{"formula": "α-Sn", "xc": "PBE", "volume [Å³/atom]": 37.2, "lab value": "volume 34.19 Å³/atom (diffraction)"}
{"formula": "ThDy", "sg": "Pm-3m", "xc": "PBEsol+U", "remark": "not the ground state; doubtful: the cell isn't fully relaxed", "volume [Å³/atom]": 30.0}
{"formula": "Mg3ZnSe4", "sg": "C2/m", "xc": "MACE-MPA-0 (machine-learned potential)", "volume [Å³/atom]": 20.5}
{"formula": "SrAl2HfO6", "sg": "P4/mmm", "case": "pressurized to 1.5 GPa", "xc": "MACE-MPA-0 (machine-learned potential)", "volume [Å³/atom]": 10.2}
{"formula": "rocksalt AgCl", "sg": "Fm-3m", "case": "under uniaxial strain of -1.5% in the [001] direction", "xc": "LDA", "volume [Å³/atom]": 19.5, "lab value": "unstrained AgCl (Fm-3m): volume 21.33 Å³/atom (diffraction)"}
{"formula": "IrSi2", "sg": "Fm-3m", "case": "under uniaxial strain of +2.4% in the [001] direction", "xc": "r2SCAN", "volume [Å³/atom]": 15.3}
{"formula": "AuCuSn2", "sg": "C2/m", "xc": "SCAN", "volume [Å³/atom]": 20.2}
{"formula": "ZrSnTe4", "sg": "P-3m1", "case": "(0001) biaxial strain, ε = +0.5%", "xc": "r2SCAN+D3(BJ)", "volume [Å³/atom]": 32.0}
{"formula": "high-temperature tetragonal NbPO5", "case": "(001) biaxial strain, ε = -2%", "xc": "PBE", "volume [Å³/atom]": 12.5, "lab value": "unstrained NbPO5 (P4/n): volume 11.97 Å³/atom (diffraction)"}
{"formula": "RuSi2", "sg": "Fm-3m", "xc": "PET-OMat-S (machine-learned potential)", "volume [Å³/atom]": 15.3}
{"formula": "La2ScAlO6", "sg": "P4/mmm", "xc": "PBEsol", "volume [Å³/atom]": 11.9}
{"formula": "HfPtNi2Si4", "sg": "Pm", "xc": "PET-OMat-S (machine-learned potential)", "volume [Å³/atom]": 14.7}